First-principles data

PBEsol gives an antimony-for-tin substitution (Sb<sub>Sn</sub>) (site 1 of 2) in Au<sub>3</sub>In<sub>4</sub>Sn<sub>2</sub> in #156 (sublattice concentration 1/8) a density of states within about 0.4 eV of the Fermi energy of 0.353 states/eV per atom. SCAN gives Na substituting for Ta in C15 TaV2 in Fd-3m (1 in 8) (remark: doubtful) a density of states within about 0.4 eV of the Fermi energy of 1.137 states/eV per atom. PBEsol predicts that neutral antisite aluminum on the cobalt sublattice (Al<sub>Co</sub>) (site 2 of 3) in NbCoAl in #38 (36-atom simulation cell) has a density of states within about 0.4 eV of the Fermi energy of 0.870 states/eV per atom. HSE06 predicts that a neutral niobium monovacancy (V<sub>Nb</sub>) (site 1 of 4) in TiNb<sub>4</sub>TaC<sub>6</sub> in #1 (36-atom simulation cell) has a density of states within about 0.4 eV of the Fermi energy of 0.238 states/eV per atom. HSE12 gives Al9NiPt5 in R3 a density of states within about 0.4 eV of the Fermi energy of 0.160 states/eV per atom and a formation energy referenced to the P-3m1 phases of Al<sub>3</sub>Ni<sub>2</sub> and Al<sub>3</sub>Pt<sub>2</sub> of 9.055 meV atom⁻¹. PBEsol gives neutral antisite lithium on the aluminum sublattice (Li<sub>Al</sub>) in Li<sub>2</sub>PtAl in #216 (64-atom simulation cell) (remark: doubtful) a density of states within about 0.4 eV of the Fermi energy of 0.341 states/eV per atom. rMS-RPBEl gives 4Hb-TaS<sub>2</sub> a density of states within about 0.4 eV of the Fermi energy of 0.502 states/eV per atom. rMS-RPBEl predicts that L12 Mn<sub>3</sub>Ge in #221 has a density of states within about 0.4 eV of the Fermi energy of 0.872 states/eV per atom, a spin polarisation near the Fermi level of -45.53 % and a max. atomic spin moment m<sub>s</sub> of 2.417 μB. In experiments on it, the ordered moment is 0.87 μB (powder, for Mn, saturation magnetisation per Mn). r2SCAN+D3(BJ) predicts that an arsenic-for-sulfur substitution (As<sub>S</sub>) (site 2 of 5) in NbW<sub>2</sub>S<sub>5</sub>Te in #8 (with 10% arsenic) has a density of states within about 0.4 eV of the Fermi energy of 0.444 states/eV per atom. PBEsol predicts that neutral antisite gallium on the tin sublattice (Ga<sub>Sn</sub>) in In<sub>6</sub>GaSn<sub>2</sub> in #12 (27-atom simulation cell) has a density of states within about 0.4 eV of the Fermi energy of 0.468 states/eV per atom. r2SCAN predicts that VNi<sub>6</sub>Si in #123 has a density of states within about 0.4 eV of the Fermi energy of 0.795 states/eV per atom. HSE06 gives Zn substituting for Au in NaAuGe in Imm2 (1 in 8) a density of states within about 0.4 eV of the Fermi energy of 0.212 states/eV per atom. LDA gives Li<sub>2</sub>CuAs in #164 a density of states within about 0.4 eV of the Fermi energy of 0.066 states/eV per atom. PBEsol predicts that CaScAu<sub>4</sub>Al<sub>2</sub> in #166 has a density of states within about 0.4 eV of the Fermi energy of 0.395 states/eV per atom. r2SCAN gives Zr<sub>8</sub>ZnO<sub>9</sub> in #1 (middle dopant pair) a density of states within about 0.4 eV of the Fermi energy of 0.267 states/eV per atom. LDA predicts that P substituting for N in Hf4BN2 in Cmcm (1 in 12) has a density of states within about 0.4 eV of the Fermi energy of 0.404 states/eV per atom.